Comparing methods with experiment: lattice constant a

### 1T-Sc2CCl2
| source | value | notes |
|---|---|---|
| r2SCAN+rVV10 | 3.427 Å | calculated |
| r2SCAN+D3(BJ) | 3.424 Å | calculated |
| rVV10 | 3.452 Å | calculated |
| measured | 3.399 Å | 1T |
| measured | 3.4 Å | Ta2S2C type, X-ray diffraction |
| measured | 3.4 Å | - |

### antiperovskite Fe4N
| source | value | notes |
|---|---|---|
| r2SCAN | 3.793 Å | calculated |
| vdW-DF3-opt2 | 3.752 Å | calculated |
| LDA | 3.622 Å | calculated |
| PBEsol | 3.685 Å | calculated |
| PBE | 3.79 Å | calculated |
| measured | 3.802 Å | cubic, powder, in-house X-ray diffraction |
| measured | 3.799 Å | γ, powder, in multiphase product, ammonia at 450 C, X-ray diffraction |
| measured | 3.8 Å | γ' (cubic) |

### C15 Laves phase BaPd2 (Fd-3m)
| source | value | notes |
|---|---|---|
| PBEsol | 7.899 Å | calculated |
| r2SCAN | 8.018 Å | calculated |
| measured | 7.953 Å | powder |

### DyCuGe (P63mc)
| source | value | notes |
|---|---|---|
| RPBE | 4.289 Å | calculated |
| r2SCAN | 4.211 Å | calculated |
| PBEsol | 4.209 Å | calculated |
| HSE06 | 4.254 Å | calculated |
| vdW-DF3-opt2 | 4.234 Å | calculated |
| measured | 4.231 Å | polycrystal, 300 K, powder XRD |

### Ni3TeO6 (R3)
| source | value | notes |
|---|---|---|
| LDA | 5.009 Å | calculated |
| r2SCAN | 5.097 Å | calculated |
| HSE06 | 5.104 Å | calculated |
| PBE | 5.143 Å | calculated |
| BLYP | 5.21 Å | calculated |
| measured | 5.11 Å | trigonal (rhombohedral lattice), corundum-related, 300 K, hexagonal setting, X-ray diffraction |
| measured | 5.106 Å | 295 K, X-ray powder diffraction |

### CaRh2P2 (I4/mmm)
| source | value | notes |
|---|---|---|
| PBE | 4.038 Å | calculated |
| PBEsol | 3.981 Å | calculated |
| r2SCAN | 4.014 Å | calculated |
| measured | 4.018 Å | ThCr2Si2-type collapsed tetragonal, single crystal, X-ray diffraction |

### Cd12Ge17B8O58 (P-4)
| source | value | notes |
|---|---|---|
| vdW-DF2 | 15.42 Å | calculated |
| LDA | 14.78 Å | calculated |
| PBE0 | 14.98 Å | calculated |
| HSE06 | 14.98 Å | calculated |
| PBE | 15.16 Å | calculated |
| measured | 14.928 Å | 293 K, diffraction |

### 2H-CdI2
| source | value | notes |
|---|---|---|
| r2SCAN+rVV10 | 4.254 Å | calculated |
| PBE+D3(BJ) | 4.243 Å | calculated |
| rVV10 | 4.312 Å | calculated |
| measured | 4.24 Å | α (C6) |